Computed values

HSE06 run on H2Ca2O3 (P-3m1) finished: theoretical min. direct gap = 5.497 eV
N12 run on MgLi2SiS4 (I-42m) finished: Debye temperature (elastic) = 397.1 K
PET-MAD-S 1.6 (machine-learned potential) run on Hf2Pd3Au4 (C2/m), +1.6% uniaxial strain along [010] finished: V/N = 16.9 Å³/atom
MVS run on Al4GaN4As (I-4m2), +1.5% uniaxial strain along [001] finished: N(E) within ~0.2 eV of EF = 0.095 states/eV per atom
r²SCAN run on pyrite-type SnO2, +1.12% shear strain between [110] and [001] finished: total energy per atom referenced to zero strain = 0.534 meV per atom, shear stress σs = 1.374 GPa
MACE-MPA-0 (machine-learned potential) run on TiMnF6 (Fm-3m) finished: Hill shear modulus = 26.45 GPa, polycrystalline Young's modulus (Hill) = 72.18 GPa, elastic stiffness constant C11 = 174.8 GPa, elastic stiffness constant C12 = 45.69 GPa, elastic stiffness constant C44 = 13.09 GPa, Poisson's ratio (Voigt–Reuss–Hill average) = 0.364
PBEsol+D3 run on GaInS3 (Cmc21), +1.2% biaxial strain in the (010) plane finished: harmonic mean of the directional hole effective masses = 0.777 m_0
HSE06 run on C14 Cr2Ti, -2.25% biaxial strain in the (10-10) plane finished: theoretical band gap = 0.00 eV
PBEsol run on rock-salt SnSe (Fm-3m) finished: V/N = 26.3 Å³/atom; vs lab value: volume 27.27 Å³/atom (diffraction)
revTPSS run on CdNi2Sc (Fm-3m) finished: V/N = 14.7 Å³/atom
HSE06+D3 run on CTe2 (Pbcn), -1.2% biaxial strain in the (001) plane finished: theoretical min. direct gap = 1.505 eV, harmonic mean of the directional hole effective masses = 0.455 m_0
MACE-MPA-0 (machine-learned potential) run on NbLu3O7 (Pnma) finished: softest optical mode frequency at q = 0 (negative if unstable) = 42.89 cm^-1